PET-OMat-S (machine-learned potential) predicts that Ti2AgAl (I4/mmm) has a shear modulus (Hill average) of 36.96 GPa, a Young's modulus (Hill average) of 99.42 GPa, an elastic constant C11 of 140.8 GPa, an elastic constant C12 of 78.13 GPa, an elastic constant C13 of 95.83 GPa and an elastic constant C33 of 144.4 GPa.
MACE-MPA-0 (machine-learned potential) gives Ag2BC2 (I4/mmm) (remark: doubtful: it relaxed to a cell whose proportions differ from the given one's by over 8%) a shear modulus (Hill average) of 23.73 GPa, a Young's modulus (Hill average) of 67.45 GPa, an elastic constant C11 of 171.6 GPa, an elastic constant C12 of 147.4 GPa, an elastic constant C13 of 103.3 GPa and an elastic constant C33 of 229.3 GPa.
PET-OMAD-S (machine-learned potential) predicts that cubic NiAs2 has a shear modulus (Hill average) of 53.46 GPa, a Young's modulus (Hill average) of 140.0 GPa, an elastic constant C11 of 214.6 GPa, an elastic constant C12 of 76.23 GPa, an elastic constant C44 of 44.94 GPa and a Poisson's ratio (Hill average) of 0.309.
PBEsol predicts that In3AlSb4 (P-43m) has a shear modulus (Hill average) of 22.36 GPa, a Young's modulus (Hill average) of 57.56 GPa, an elastic constant C11 of 65.24 GPa, an elastic constant C12 of 35.02 GPa, an elastic constant C44 of 29.08 GPa and a Poisson's ratio (Hill average) of 0.287.
PBEsol gives rock-salt AgCl (Fm-3m) a shear modulus (Hill average) of 7.78 GPa, a Young's modulus (Hill average) of 22.33 GPa, an elastic constant C11 of 78.17 GPa, an elastic constant C12 of 46.75 GPa, an elastic constant C44 of 4.66 GPa and a Poisson's ratio (Hill average) of 0.435. Experimentally, it has a shear modulus of 8.1 GPa (rocksalt), a Young's modulus of 20 GPa, a C11 of 60.1 GPa (single crystal, 293 K, ultrasonic), a C12 of 36.1 GPa (single crystal), a C44 of 6.2 GPa (295 K) and a Poisson's ratio of 0.413 (rock salt, 300 K, Hill average of single-crystal constants, ultrasonic pulse).
PET-OMAD-S (machine-learned potential) gives NbV (Pm-3m) a shear modulus (Hill average) of 13.87 GPa, a Young's modulus (Hill average) of 40.38 GPa, a highest zone-centre vibration of the computed cell of 250.2 cm⁻¹, an energy of mixing from V and Nb in the Im-3m structure of 44.02 meV/atom and a Poisson's ratio (Hill average) of 0.456. As measured, NbV (alloy, Im-3m) has a shear modulus of 39.7 GPa (Hill average of constants from in-situ neutron diffraction), a Young's modulus of 109.7 GPa (Hill average of constants from in-situ neutron diffraction) and a Poisson's ratio of 0.381 (Hill average of constants from in-situ neutron diffraction).
PET-OMAD-S (machine-learned potential) gives CdHgS2 (R3m) a shear modulus (Hill average) of 15.47 GPa, a Young's modulus (Hill average) of 42.71 GPa, an elastic constant C11 of 86.36 GPa, an elastic constant C12 of 49.65 GPa, an elastic constant C13 of 43.29 GPa and an elastic constant C33 of 90.42 GPa.
PBEsol gives LaYO3 (P-6m2) a shear modulus (Hill average) of 37.31 GPa, a Young's modulus (Hill average) of 100.2 GPa, an elastic constant C11 of 137.4 GPa, an elastic constant C12 of 89.84 GPa and an elastic constant C13 of 53.07 GPa.
PBEsol predicts that AuCu2In (P-3m1) has a shear modulus (Hill average) of 25.78 GPa, a Young's modulus (Hill average) of 72.00 GPa, an elastic constant C11 of 127.1 GPa, an elastic constant C12 of 99.76 GPa, an elastic constant C13 of 105.0 GPa and an elastic constant C33 of 198.3 GPa.
SevenNet-l3i5 (machine-learned potential) gives Ta3NbC4 (Cmmm) a shear modulus (Hill average) of 158.4 GPa, a Young's modulus (Hill average) of 407.3 GPa, a Poisson's ratio (Hill average) of 0.285, a longitudinal speed of sound in a polycrystal of 6.481 km/s, a transverse speed of sound in a polycrystal of 3.551 km/s and an elastic Debye temperature of 525.3 K.
LAK predicts that HfSiC2 (P-4m2) has a shear modulus (Hill average) of 60.68 GPa, a Young's modulus (Hill average) of 162.9 GPa, an elastic constant C11 of 327.3 GPa, an elastic constant C12 of 58.63 GPa and an elastic constant C13 of 119.7 GPa.
PBEsol gives Hg2ZnSe3 (P3m1) a shear modulus (Hill average) of 16.99 GPa, a Young's modulus (Hill average) of 46.16 GPa, an elastic constant C11 of 78.46 GPa, an elastic constant C12 of 40.63 GPa, an elastic constant C13 of 39.39 GPa and an elastic constant C33 of 94.80 GPa.
PBEsol predicts that antifluorite Na2Se has a shear modulus (Hill average) of 15.54 GPa, a Young's modulus (Hill average) of 38.73 GPa, an elastic constant C11 of 46.31 GPa, an elastic constant C12 of 15.06 GPa and an elastic constant C44 of 15.48 GPa.
PET-OMAD-S (machine-learned potential) gives MgO (Fm-3m) a shear modulus (Hill average) of 126.8 GPa, a Young's modulus (Hill average) of 302.2 GPa, an elastic constant C11 of 295.9 GPa, an elastic constant C12 of 97.24 GPa, an elastic constant C44 of 149.3 GPa and a highest zone-centre vibration of the computed cell of 540.7 cm⁻¹. When it is measured, the shear modulus is 128 GPa, the Young's modulus is 300 GPa (298 K), the C11 is 289 GPa (rock-salt), the C12 is 96.4 GPa (rock salt, single crystal, 300 K, rectangular parallelepiped resonance) and the C44 is 155 GPa (periclase, single crystal, 298 K, adiabatic).
PBEsol predicts that antifluorite K2Se (Fm-3m) (at 1 GPa) has a shear modulus (Hill average) of 8.82 GPa, a Young's modulus (Hill average) of 23.34 GPa, an elastic constant C11 of 34.97 GPa, an elastic constant C12 of 15.41 GPa and an elastic constant C44 of 8.24 GPa.
PBEsol predicts that roquesite (CuInS2) has a shear modulus (Hill average) of 26.57 GPa, a Young's modulus (Hill average) of 71.36 GPa, an elastic constant C11 of 96.15 GPa, an elastic constant C12 of 64.69 GPa, an elastic constant C13 of 65.75 GPa and an elastic constant C33 of 97.22 GPa.
PBEsol gives alpha2-Ti3Al a shear modulus (Hill average) of 60.52 GPa, a Young's modulus (Hill average) of 155.8 GPa, an elastic constant C11 of 196.8 GPa, an elastic constant C12 of 93.09 GPa, an elastic constant C13 of 68.61 GPa and an elastic constant C33 of 243.9 GPa. Measurements on it find a shear modulus of 59 GPa, a Young's modulus of 145 GPa (polycrystal, 298 K, stoichiometric binary), a C11 of 183.2 GPa (single crystal, rectangular parallelepiped resonance), a C12 of 87.8 GPa, a C13 of 62.6 GPa (single crystal, rectangular parallelepiped resonance) and a C33 of 225.1 GPa (single crystal, rectangular parallelepiped resonance).
MACE-MPA-0 (machine-learned potential) predicts that TaSiC2 (P-4m2) has a shear modulus (Hill average) of 40.25 GPa, a Young's modulus (Hill average) of 111.1 GPa, an elastic constant C11 of 260.3 GPa, an elastic constant C12 of 77.02 GPa, an elastic constant C13 of 115.2 GPa and an elastic constant C33 of 252.7 GPa.
PBEsol gives MgCN2 (R-3m) a shear modulus (Hill average) of 25.49 GPa, a Young's modulus (Hill average) of 70.69 GPa, an elastic constant C11 of 148.6 GPa, an elastic constant C12 of 46.17 GPa and an elastic constant C13 of 61.57 GPa.
PET-OMat-S (machine-learned potential) gives Cd2HgSSe2 (I-4m2) a shear modulus (Hill average) of 15.45 GPa, a Young's modulus (Hill average) of 41.63 GPa, an elastic constant C11 of 71.14 GPa, an elastic constant C12 of 25.54 GPa, an elastic constant C13 of 39.78 GPa and an elastic constant C33 of 56.95 GPa.
PBEsol gives YNiSb (F-43m) a shear modulus (Hill average) of 62.04 GPa, a Young's modulus (Hill average) of 154.5 GPa, an elastic constant C11 of 207.4 GPa, an elastic constant C12 of 47.62 GPa and an elastic constant C44 of 52.33 GPa.
PBEsol predicts that perovskite KZnF3 (Pm-3m) has a shear modulus (Hill average) of 36.74 GPa, a Young's modulus (Hill average) of 95.82 GPa, an elastic constant C11 of 138.9 GPa, an elastic constant C12 of 52.86 GPa and an elastic constant C44 of 33.07 GPa. In experiments on it, the shear modulus is 39.2 GPa (Voigt average of measured elastic constants), the C11 is 134.5 GPa, the C12 is 52.7 GPa and the C44 is 38.1 GPa.
PBEsol gives MgZnSSe (P3m1) a shear modulus (Hill average) of 21.12 GPa, a Young's modulus (Hill average) of 56.69 GPa, an elastic constant C11 of 88.40 GPa, an elastic constant C12 of 46.06 GPa and an elastic constant C13 of 40.26 GPa.
PBEsol gives half-Heusler LuNiSb (F-43m) a shear modulus (Hill average) of 67.33 GPa, a Young's modulus (Hill average) of 167.1 GPa, an elastic constant C11 of 211.8 GPa, an elastic constant C12 of 55.26 GPa and an elastic constant C44 of 60.87 GPa.